Computed values

| crystal | space group | case | experimental value | functional | volume [Å³/atom] |
|---|---|---|---|---|---|
| rhombohedral Tm2Zn17 intermetallic | R-3m | - | volume 15.91 Å³/atom (diffraction) | r2SCAN | 15.3 |
| orthorhombic magnesium mercury telluride MgHg2Te3 | Imm2 | - | - | r2SCAN+rVV10 | 34.3 |
| orthorhombic barium zinc oxide Ba2ZnO3 | Immm | spin polarisation off | Ba2ZnO3 (C2/c): volume 17.36 Å³/atom (diffraction) | r2SCAN+rVV10 | 17.4 |
| tetragonal Ag6Zn7 intermetallic | I4/mmm | - | - | r2SCAN | 15.4 |